| Compound | Symmetry | Case | Method | Remark | Computed E_g [eV] | measured |
|---|---|---|---|---|---|---|
| Ag2TeCl6 | No. 148 | R-3 ordered phase, 33% dissimilar pairs | HSE06+D3(BJ) | doubtful: a label or description may not fit the structure that was computed | 2.76 | - |
| Hf3PtS6Se2 | No. 12 | - | HSE06 | - | 1.32 | - |
| Sn3Br2I4 | No. 164 | at 6 GPa | HSE06 | - | 1.71 | - |
| LaNi2Ge | Cmcm | +1.6% biaxial strain in the (001) plane, other dimensions held | HSE06 | - | 0.00 | - |
| SnAu2InBi | No. 156 | - | HSE06 | - | 0.00 | - |
| TaGeNi12Ga2 | No. 139 | -1.5% (001) biaxial strain | r²SCAN | - | 0.00 | - |
| PtSn4 | No. 68 | - | LDA | - | 0.00 | band gap 0 eV (orthorhombic PtSn4 type, metallic, no gap) |
| Rh4NiCu5 | P3m1 | on the lattice of Co4NiCu5 | HISS | - | 0.00 | - |
| Pb4SbAsBr2 | No. 119 | +3% (001) biaxial strain | PBEsol | - | 0.00 | - |
| Ru4IrCo | P3m1 | -0.8% uniaxial strain along [11-20] | BEEF-vdW | - | 0.00 | - |
| SnInBiTe4 | - | sheet, +3% uniaxial strain along a shortest lattice vector, other dimensions held | HSEsol | - | 0.77 | - |
| Ru2Pt2PdMn2Ni | C2/m | on the lattice of Fe2Pt2PdMn2Ni | PBEsol | - | 0.00 | - |
| germanium ditelluride | No. 92 | - | r²SCAN | - | 0.62 | GeTe2 (phase not stated): optical gap 0.7 eV (film, crystallised by annealing at 200 C, 100 nm thick, Tauc plot) |
| KZnAs | No. 194 | lattice fixed to that of RbZnAs | r2SCANh | - | 0.94 | - |
| Mg2InSbO6 | R3 | +2% uniaxial strain along [0001] | sX-LDA | - | 3.75 | - |
| Hf3Nb3Pt2 | No. 25 | uniaxial [010] strain of -3% | r2SCAN+SOC | - | 0.00 | - |
| PNO2F6 | C2/m | at 0.5 GPa | DD-PBE0 | - | 9.84 | - |
| Ni2Nb2Si3Ge | P4mm | on the lattice of Ni2Mo2Si3Ge | PBEsol | - | 0.00 | - |
| AlInCr2O8 | P-3m1 | - | r²SCAN | - | 1.27 | - |
| Y2ScInN4 | No. 69 | - | evGW0@r2SCAN | - | 1.75 | - |
| TaWSSe3 | No. 164 | at 2 GPa | r2SCAN+D3(BJ)-ATM+SOC | - | 0.00 | - |
| CoAg | No. 166 | without spin polarization | PBEsol | - | 0.00 | - |
| Mg2Nb2O7 | C2/m | - | RS-DDH | - | 6.04 | - |
| titanium(IV) selenide | No. 186 | -1.6% (0001) biaxial strain | HSE06+D3(BJ) | - | 0.00 | unstrained TiSe2 (P-3m1): band gap 0.07 eV |